First-principles data

r2SCAN meta-GGA run on EuInN (Cmcm) finished: calculated band gap = 0.0 eV
r2SCAN meta-GGA run on SrMg₅Al₂ (Immm, no. 71) finished: cell volume per atom = 25 Å^3/atom
r2SCAN meta-GGA run on PrAuPb (P6₃/mmc, no. 194), (112̄4) surface (remark: perhaps lowered by a distortion) finished: surface energy σ = 0.8 J/m2
r2SCAN meta-GGA run on low-temperature monoclinic bismuth phosphate, no spin finished: cell volume per atom = 12 Å^3/atom; vs expt.: BiPO4 (P21/m): volume 13.44 Å³/atom (diffraction)
r²SCAN+rVV10 run on CuMgGaTe₃ (Cm, no. 8), (010) surface finished: surface energy σ = 0.5 J/m2
r2SCAN meta-GGA run on Mg₄Ta₂O₉ (P3c1, no. 158) finished: bulk modulus = 168 GPa
HSE06 hybrid DFT run on CsDyZnTe3 (Cmcm) (remark: 4f levels left out) finished: calculated minimum direct band gap = 2.09 eV, calculated Eg (with SOC) = 1.83 eV; vs expt.: band gap 2.12 eV (approximate value)
RPBE run on Ta₄Ni₂C (Fd3̄m, no. 227), (111) surface finished: DFT (RPBE) adsorption energy for N* = -2.30 eV
r2SCAN meta-GGA run on GdNi₂Sn₂ (P4/nmm, no. 129), (102) surface finished: surface energy σ = 1.2 J/m2
r2SCAN meta-GGA run on Ni₅SiB (P4/nbm, no. 125) finished: bulk modulus = 238 GPa
HSE06 hybrid DFT run on chalcopyrite zinc silicon phosphide (I4̄2d, no. 122) finished: cell volume per atom = 19 Å^3/atom
r2SCAN meta-GGA run on Cu₂SiSe₃ (Cc, no. 9) finished: energy cost of the most favourable interchange of two atoms of different species = 1.73 eV